DFT results

## wurtzite AlP (P63mc)
hybrid DFT (HSE06) results
calculated band gap E_g: 2.67 eV
experimental value: AlP (F-43m): band gap 2.45 eV (300 K, indirect absorption edge)

## 1T-HfS2, strained +1.5% in shear between [1-100] and [0001]
rSCAN results
calculated band gap E_g: 1.14 eV
experimental value: unstrained HfS2 (P-3m1): band gap 1.96 eV

## rutile GeO2 (P42/mnm)
r²SCAN+D3(BJ)-ATM results
calculated band gap E_g: 2.58 eV
experimental value: band gap 4.68 eV (rutile)

## Ba2HgB2O6 (R-3m)
AM05 results
calculated band gap E_g: 1.65 eV

## GaAl3PAs3 (Cm)
SCAN results
calculated band gap E_g: 1.70 eV

## MgZnO2 (Pmc21), -0.8% uniaxial strain along [100]
HSE06@PBE results
calculated band gap E_g: 3.89 eV
experimental value: Mg0.5Zn0.5O (alloy): band gap 4.5 eV (film)

## Zn2PBr, nanosheet, +1.5% uniaxial strain along the shortest lattice vector, other dimensions fixed
revPBE+SOC results
calculated band gap E_g: 0.36 eV

## ZnHfO3 (R3c)
DFT (r2SCAN) results
calculated band gap E_g: 4.25 eV